First-principles data

optB88-vdW run on Ta5CrC6 in C2/m finished: net moment = 0.17 μB/atom
LDA run on Pb4SnS3Te2 in I4mm finished: lattice constant a = 4.301 Å, lattice constant c = 30.19 Å, density = 7.725 g/cm³, mean distance to the nearest neighbour = 2.885 Å, shortest distance from Pb to its first shell of neighbours = 2.824 Å, longest distance from Pb to its first shell of neighbours = 3.385 Å
PBE run on BaReSbBi in I4/mmm (remark: doubtful: it includes the strain energy of another functional's geometry) finished: energy of formation = 0.05 eV/atom
PBEsol run on Ta3NbO10 in Cm, +0.75% biaxial strain in the (100) plane finished: lattice constant a = 7.664 Å, lattice constant b = 7.782 Å, lattice constant c = 6.841 Å, density = 6.784 g/cm³, mean distance to the nearest neighbour = 1.933 Å, shortest distance from Nb to its first shell of neighbours = 1.879 Å
PBEsol run on ordered AlP0.25As0.25Sb0.5 in R3m finished: density = 3.746 g/cm³, mean distance to the nearest neighbour = 2.499 Å, lattice constant a = 4.149 Å, lattice constant c = 40.80 Å, mean distance from the Al site to its 4 nearest neighbours = 2.547 Å
PBE run on ordered Ba0.5Sr0.5TiO3 in Pm, +1.5% uniaxial deformation along [010] (remark: doubtful: the cells may differ in a second way, such as a distortion that only some of them made, so their differences needn't come from the stated change) finished: hole mass (harmonic mean over directions) = 1.157 m_e
PBEsol run on CsAu4Se3 in P4/mmm finished: calculated band gap = 0.00 eV
r2SCAN run on GeC3O8 in C2, +1.5% biaxial strain in the (001) plane finished: lattice constant a = 6.008 Å, lattice constant b = 5.995 Å, lattice constant c = 6.016 Å, density = 3.627 g/cm³, mean distance to the nearest neighbour = 1.403 Å, shortest distance from C to its first shell of neighbours = 1.363 Å
PBEsol run on ordered NiGe0.5Si0.5 in P21/m, biaxially strained by +0.8% in the (100) plane finished: density of states within about 0.2 eV of the Fermi level = 0.298 states/eV per atom
r2SCAN run on HfZr5N6 in C2/m, +2% biaxial strain in the (100) plane, other dimensions held finished: density of states within about 0.4 eV of the Fermi level = 0.309 states/eV per atom
PET-OMat-S+D3(BJ) (machine-learned potential) run on LaSc5GaN7 in Cm (remark: without LO-TO splitting) finished: top optical phonon = 629 cm-1
GFN1-xTB (tight binding) run on Si5C3Ge2 in I-4m2, at 3 GPa finished: calculated smallest direct gap = 0.390 eV
rigid-ion Morse (force field) run on Mg4ZrSiO8 in C2/m finished: volume = 11.1 Å³/atom
PBEsol run on Hf4Zr3N7 in R-3m, +3% [0001]/[1-100] shear strain finished: density of states within about 0.4 eV of the Fermi level = 0.302 states/eV per atom, energy relative to the unstrained cell = 6.738 meV/atom, shear stress = 6.189 GPa
CHGNet 0.3.0+D3(BJ) (machine-learned potential) run on nitratine (sodium nitrate) finished: volume = 12.4 Å³/atom; vs experimental value: volume = 12.48 Å³/atom (293 K, diffraction)
PW91 run on C14 Be2V in P63/mmc (remark: doubtful: it includes the strain energy of another functional's geometry) finished: energy of formation = -0.21 eV/atom
PBE+D3(BJ) run on chromium trioxide in Ama2, biaxially strained by +1.6% in the (010) plane (remark: doubtful) finished: hole mass (harmonic mean over directions) = 2.617 m_e
LAK run on Nb3W4Mo in Cmm2, biaxially strained by +1% in the (001) plane finished: density of states within about 0.2 eV of the Fermi level = 0.614 states/eV per atom
PBE run on rubidium tetrachloropalladate in P4/mmm, biaxially strained by +1.6% in the (001) plane finished: energy relative to the unstrained cell = 0.404 meV/atom, mean in-plane stress, positive in tension = 0.327 GPa
RPBE run on Ta2S5 in Pmmn (remark: doubtful: it includes the strain energy of another functional's geometry) finished: energy of formation = -0.70 eV/atom
PBEsol+D3 run on ordered Sn0.25Ge0.25Si0.5O2 in Cmm2, biaxially strained by +1.6% in the (100) plane finished: hole mass (harmonic mean over directions) = 1.422 m_e
PBEsol run on MnPdF4 in Cmmm, (110)-layered antiferromagnetic order finished: calculated band gap = 0.00 eV
PBE run on ordered Hf0.5Ti0.5O2 in F-43m finished: static permittivity = 5.0; vs experimental value: Hf0.5Ti0.5O2 (Pbcn): static permittivity = 33.3 (ceramic, quenched (high) form)
SevenNet-l3i5 (machine-learned potential) run on PbSnO2Te in I4mm finished: elastic constant C44 = 9.52 GPa, Poisson's ratio (Hill average) = 0.335, longitudinal speed of sound in a polycrystal = 2.838 km/s, transverse speed of sound in a polycrystal = 1.412 km/s, elastic Debye temperature = 173.9 K